formula	symmetry	system	expt.	method	remark	result
tetragonal Re<sub>3</sub>Ir (100)	#139	t<sub>film</sub> = 5.8 Å	-	r2SCAN+rVV10	-	average DOS within approximately ±0.2 eV of the Fermi level 1.236 states/eV per atom
MnP-type PdGe	Pnma	(100) surface, 8.6 Å film	-	PBE	doubtful: it includes the strain energy of another functional's geometry	surface formation energy 1.23 J m-2
CuPt-ordered Ga2PAs	R3m	(11-20) surface, 3.9 Å film	bulk Ga2PAs (alloy, F-43m): band gap 2.0 eV (300 K)	HSE06@PBE	-	calculated E<sub>g</sub> 2.37 eV
tetragonal Ag<sub>3</sub>Al<sub>4</sub>	#139	neutral Al vacancy (V<sub>Al</sub>) (next to 4 Ag and 8 Al), 35-site supercell	-	LDA	doubtful	average DOS within approximately ±0.4 eV of the Fermi level 0.332 states/eV per atom
fluorite CdF<sub>2</sub> (111)	#225	t<sub>film</sub> = 9.5 Å	-	PBE	-	avg. NN distance r<sub>NN</sub> 2.374 angstrom; separation of the film's two opposite outermost atomic planes 7.933 angstrom; smallest interatomic separation 2.373 angstrom
monoclinic NbMoS<sub>4</sub>	#8	-	-	r2SCAN+D3(BJ)	-	average interlayer distance d 6.006 angstrom
tetragonal CsAg<sub>4</sub>Se<sub>3</sub>	#123	Br-on-Se substitution (Br<sub>Se</sub>) (4-fold site), 1-in-12 replacement	-	r2SCAN	-	substitution energy -1.32 eV
Fe2Ni	P-3m1	(10-10) surface, 7.0 Å film	-	PBEsol	-	work function Φ 4.80 eV